Computed values

ordered TiSe₁.₇₅Te₀.₂₅ in P3m1, No. 156
functional: N12
D(E) averaged from about 0.4 eV below to about 0.4 eV above E_F: 0.447 states/eV per atom

Cu₂AlBSe₄ in I4̄, No. 82
functional: DFT-r2SCAN
c13: 67.17 GPa
c33: 120.5 GPa
c44: 51.97 GPa
Voigt-Reuss-Hill Poisson ratio ν_VRH: 0.294
aggregate compressional wave velocity V_P: 5.118 km s⁻¹
shear sound speed (polycrystalline): 2.762 km s⁻¹

BaGe3O4 in P-62c
functional: DFT-PBEsol
electron band mass: 0.50 m₀

CuSn3 in Pm-3m
functional: DFT-PBEsol
mean atomic volume: 23 A^3/atom

AuAgCo₂In₂ in P3m1, No. 156
functional: PET-OMat-S (machine-learned potential)
frequency of the lowest Γ-point optical mode (negative values denote imaginary frequencies): 65.63 1/cm

NbAlCo₂ in Amm2, No. 38
functional: DFT (LDA)
D(E) averaged from about 0.2 eV below to about 0.2 eV above E_F: 0.822 states/eV per atom
largest single-site spin moment (m_max): 0.000 Bohr magnetons
measured: NbAlCo2 (Fm-3m): ordered moment = 0.67 μB (for Co)

ZrNiSi3 in Cmmm
functional: PET-OMat-S (machine-learned potential)
remark: without LO-TO splitting
highest optical phonon frequency at Γ: 503 1/cm

TiMnFePt in Pmmm, No. 47, under uniaxial strain of +1.2% in the [001] direction
functional: DFT-PBEsol
magnetization M: 1.1 Bohr magnetons per atom

Xe in P6₃/mmc, No. 194
functional: DFT (LDA)
mean atomic volume: 50 A^3/atom

CsS3Cl in R3m
functional: DFT-PBEsol
mean atomic volume: 39 A^3/atom

In₂B₄N₅P in P3m1, No. 156
functional: rVV10
remark: doubtful
D(E) averaged from about 0.4 eV below to about 0.4 eV above E_F: 0.243 states/eV per atom

Cd₂Hg₂Te₃S in P1, No. 1
functional: DFT-r2SCAN
remark: doubtful: the gap is so narrow that the bands may be inverted
direction-averaged hole mass m_h (harmonic mean): 0.083 m₀

Co4Ga3Ge in R-3m, on the lattice of Co4Ga3Sn
functional: DFT-HSE06
calculated E_g: 0.0 eV

CrPt₄ in P1̄, No. 2, (100) in-plane biaxial strain of -2.4%
functional: MACE-MPA-0 (machine-learned potential)
strain energy per atom: 17.70 meV/atom
average in-plane stress (σ_xx + σ_yy)/2 (tensile > 0): -8.082 GPa

BaSrSc₄O₈ in P1, No. 1
functional: DFT (LDA)
remark: doubtful: it includes the strain energy of another functional's geometry
formation energy per atom: -3.6 eV atom⁻¹

ordered WS₀.₇₅Se₁.₂₅ in Pm, No. 6, (001) in-plane biaxial strain of -0.8%
functional: GFN1-xTB (tight binding)
remark: doubtful: it relaxed to a cell whose proportions differ from the given one's by over 8%
electron band mass: 0.60 m₀